Calculations on LaIn2BiSe4 [P2/m] (-1.2% biaxial strain in the (010) plane) with hybrid DFT (HSE06) yield a strong-absorption edge at α = 10 × 10⁴ cm⁻¹ of 1.594 eV, a R(589 nm) of 44.26 %, a refractive index at 589 nm of 4.392, an Im(ñ) at 589 nm of 1.564, a refractive index at 193 nm of 1.033 and an Im(ñ) at 193 nm of 2.018. Calculations on tetragonal bismuthyl bromide [P4/nmm, No. 129] (under biaxial strain of -3% in the (001) plane) with HSE06+D3 yield a strong-absorption edge at α = 10 × 10⁴ cm⁻¹ of 4.675 eV, a R(589 nm) of 16.86 %, a refractive index at 589 nm of 2.393, an Im(ñ) at 589 nm of 0.000, a refractive index at 193 nm of 2.774 and an Im(ñ) at 193 nm of 1.899. Experimentally, BiOBr (layered BiOBr, P4/nmm) has a refractive index of 2.2 (nanostructure, at 1550 nm, in the basal plane, spectral ellipsometry). With r²SCAN0, we obtain for Hg3MgSe2Te2 [Cmm2, No. 35] a strong-absorption edge at α = 10 × 10⁴ cm⁻¹ of 2.078 eV, a R(589 nm) of 28.61 %, a refractive index at 589 nm of 3.212, a refractive index at 193 nm of 2.205 and an Im(ñ) at 193 nm of 1.394. With DFT (PBEsol), we obtain for In2CuNaSe4 [Fmm2, No. 42] a strong-absorption edge at α = 10 × 10⁴ cm⁻¹ of 1.432 eV, a R(589 nm) of 24.30 %, a refractive index at 589 nm of 2.692, an Im(ñ) at 589 nm of 0.771, a refractive index at 193 nm of 1.828 and an Im(ñ) at 193 nm of 2.015. Calculations on Sc2BaTe4O12 [P-1, No. 2] (uniaxial strain ε = -1.2% along [100]) with mBEEF yield a strong-absorption edge at α = 10 × 10⁴ cm⁻¹ of 4.259 eV, a R(589 nm) of 11.48 %, a refractive index at 589 nm of 2.025, an Im(ñ) at 589 nm of 0.000, a refractive index at 193 nm of 2.232 and an Im(ñ) at 193 nm of 1.216. With MN15-L, we obtain for HgCdAg4Br8 [Amm2, No. 38] a strong-absorption edge at α = 10 × 10⁴ cm⁻¹ of 3.472 eV, a R(589 nm) of 13.13 %, a refractive index at 589 nm of 2.123, an Im(ñ) at 589 nm of 0.151, a refractive index at 193 nm of 2.214 and an Im(ñ) at 193 nm of 0.752. With revPBE0, we obtain for Nb3KRb2O9 [P3m1, No. 156] (external pressure of 12 GPa) a strong-absorption edge at α = 10 × 10⁴ cm⁻¹ of 5.067 eV, a R(589 nm) of 13.77 %, a refractive index at 589 nm of 2.180, an Im(ñ) at 589 nm of 0.000, a refractive index at 193 nm of 2.665 and an Im(ñ) at 193 nm of 1.145. Calculations on FeAlO3 [R-3c, No. 167] with DFT (r2SCAN) yield a strong-absorption edge at α = 10 × 10⁴ cm⁻¹ of 2.322 eV, a R(589 nm) of 21.52 %, a refractive index at 589 nm of 2.716, an Im(ñ) at 589 nm of 0.183, a refractive index at 193 nm of 1.695 and an Im(ñ) at 193 nm of 0.942. Calculations on Pb5S2SeTe2 [I4mm] with DFT (r2SCAN) (remark: doubtful) yield a strong-absorption edge at α = 10 × 10⁴ cm⁻¹ of 1.454 eV. With DFT (PBEsol), we obtain for HfGeO4 [C2/m] (on the lattice of TiGeO4) a strong-absorption edge at α = 10 × 10⁴ cm⁻¹ of 4.723 eV, a R(589 nm) of 12.85 %, a refractive index at 589 nm of 2.118, an Im(ñ) at 589 nm of 0.000, a refractive index at 193 nm of 2.499 and an Im(ñ) at 193 nm of 0.760. Calculations on Ca2GeS3 [C2/c] with hybrid DFT (HSE06) yield a strong-absorption edge at α = 10 × 10⁴ cm⁻¹ of 3.085 eV, a R(589 nm) of 22.34 %, a refractive index at 589 nm of 2.792, an Im(ñ) at 589 nm of 0.000, a refractive index at 193 nm of 1.388 and an Im(ñ) at 193 nm of 2.047. Calculations on ordered Mg0.8Hg0.2Se [R-3m, No. 166] (using the Mg4HgS5 cell parameters) with DFT (PBEsol) yield a strong-absorption edge at α = 10 × 10⁴ cm⁻¹ of 2.678 eV, a R(589 nm) of 30.11 %, a refractive index at 589 nm of 3.426, an Im(ñ) at 589 nm of 0.126, a refractive index at 193 nm of 2.261 and an Im(ñ) at 193 nm of 2.519. With DFT (PBEsol), we obtain for Li2MgSiS4 [I-42m, No. 121] a strong-absorption edge at α = 10 × 10⁴ cm⁻¹ of 4.123 eV, a R(589 nm) of 15.95 %, a refractive index at 589 nm of 2.330, an Im(ñ) at 589 nm of 0.000, a refractive index at 193 nm of 2.380 and an Im(ñ) at 193 nm of 1.224. With r²SCAN+D3(BJ), we obtain for InAl3AsSb3 [Amm2] a strong-absorption edge at α = 10 × 10⁴ cm⁻¹ of 2.205 eV, a R(589 nm) of 36.35 %, a refractive index at 589 nm of 4.005, an Im(ñ) at 589 nm of 0.341, a refractive index at 193 nm of 0.941 and an Im(ñ) at 193 nm of 2.400. Calculations on SnAl2MgO6 [P-3m1, No. 164] with DFT (r2SCAN) yield a strong-absorption edge at α = 10 × 10⁴ cm⁻¹ of 5.399 eV, a R(589 nm) of 8.562 %, a refractive index at 589 nm of 1.826, an Im(ñ) at 589 nm of 0.038, a refractive index at 193 nm of 1.955 and an Im(ñ) at 193 nm of 0.249. Calculations on C40 moly disilicide with DFT (r2SCAN) yield a strong-absorption edge at α = 10 × 10⁴ cm⁻¹ of 1.331 eV, a R(589 nm) of 55.06 %, a refractive index at 589 nm of 5.484, an Im(ñ) at 589 nm of 2.602, a refractive index at 193 nm of 2.531 and an Im(ñ) at 193 nm of 3.679. In experiments on MoSi2 (C11b, I4/mmm), the refractive index is 2.991 (single crystal, at 400 nm, along c, ellipsometry). Calculations on LiNbO3-type zinc metagermanate [R3c, No. 161] with DD-RSH-CAM yield a strong-absorption edge at α = 10 × 10⁴ cm⁻¹ of 6.061 eV, a R(589 nm) of 9.297 %, a refractive index at 589 nm of 1.877, an Im(ñ) at 589 nm of 0.000, a refractive index at 193 nm of 2.166 and an Im(ñ) at 193 nm of 0.212. Calculations on AgRbC2N2 [R-3m, No. 166] with LAK yield a strong-absorption edge at α = 10 × 10⁴ cm⁻¹ of 3.905 eV, a R(589 nm) of 5.948 %, a refractive index at 589 nm of 1.645, an Im(ñ) at 589 nm of 0.000, a refractive index at 193 nm of 1.632 and an Im(ñ) at 193 nm of 0.318. With revTPSS, we obtain for Ag2LiCl3 [Cmcm, No. 63] a strong-absorption edge at α = 10 × 10⁴ cm⁻¹ of 3.576 eV, a R(589 nm) of 14.21 %, a refractive index at 589 nm of 2.210, an Im(ñ) at 589 nm of 0.000, a refractive index at 193 nm of 2.027 and an Im(ñ) at 193 nm of 0.834. Calculations on AgSrBaP [F-43m, No. 216] with hybrid DFT (HSE06) yield a strong-absorption edge at α = 10 × 10⁴ cm⁻¹ of 0.920 eV, a R(589 nm) of 36.91 %, a refractive index at 589 nm of 2.018, an Im(ñ) at 589 nm of 1.920, a refractive index at 193 nm of 1.644 and an Im(ñ) at 193 nm of 1.613. Calculations on MgGa2HfN4 [P2/m] with DFT (PBEsol) yield a strong-absorption edge at α = 10 × 10⁴ cm⁻¹ of 3.099 eV, a R(589 nm) of 26.98 %, a refractive index at 589 nm of 3.160, an Im(ñ) at 589 nm of 0.065, a refractive index at 193 nm of 2.538 and an Im(ñ) at 193 nm of 1.742. Calculations on double perovskite MoNiBa2O6 with DFT (r2SCAN) yield a strong-absorption edge at α = 10 × 10⁴ cm⁻¹ of 2.760 eV, a R(589 nm) of 22.19 %, a refractive index at 589 nm of 2.781, an Im(ñ) at 589 nm of 0.000, a refractive index at 193 nm of 1.861 and an Im(ñ) at 193 nm of 0.589. With DFT (PBEsol), we obtain for Ruddlesden-Popper dibarium stannate [I4/mmm, No. 139] (uniaxial strain ε = -1% along [110]) a strong-absorption edge at α = 10 × 10⁴ cm⁻¹ of 4.051 eV, a R(589 nm) of 14.27 %, a refractive index at 589 nm of 2.214, an Im(ñ) at 589 nm of 0.000, a refractive index at 193 nm of 2.349 and an Im(ñ) at 193 nm of 1.054. Calculations on FeSi-type RuGe (ε = +1.5% along [001], all other strain components zero) with hybrid DFT (HSE06) (remark: doubtful) yield a strong-absorption edge at α = 10 × 10⁴ cm⁻¹ of 0.704 eV, a R(589 nm) of 50.47 %, a refractive index at 589 nm of 4.889, an Im(ñ) at 589 nm of 2.191, a refractive index at 193 nm of 2.699 and an Im(ñ) at 193 nm of 2.731.